- ScIn<sub>4</sub>N<sub>5</sub> [Cm, monoclinic]: PET-OMAD-S (machine-learned potential) volume 15.2 Å³/atom
- YCu<sub>4</sub>Al<sub>2</sub> [I4/mmm, tetragonal]: PBEsol volume 14.5 Å³/atom
- InGaS<sub>2</sub> [P6<sub>3</sub>mc, hexagonal]: PET-OMAD-S+D3(BJ) (machine-learned potential) volume 22.3 Å³/atom
- In<sub>4</sub>PAsSb<sub>2</sub> [P3m1, trigonal]: r²SCAN volume 31.1 Å³/atom
- LiGaSe<sub>2</sub> [P-4m2, tetragonal]: PET-MAD-S 1.6 (machine-learned potential) volume 23.1 Å³/atom [observed: LiGaSe2 (Pna21): volume = 22.98 Å³/atom (diffraction)]
- MoWO4F4 [C2/m]: rev-vdW-DF2 volume 13.0 Å³/atom
- Os2B3 [P63/mmc]: PET-MAD-S 1.6 (machine-learned potential) volume 9.6 Å³/atom
- Co<sub>6</sub>BSnPb [F-43m, cubic]: BEEF-vdW volume 12.5 Å³/atom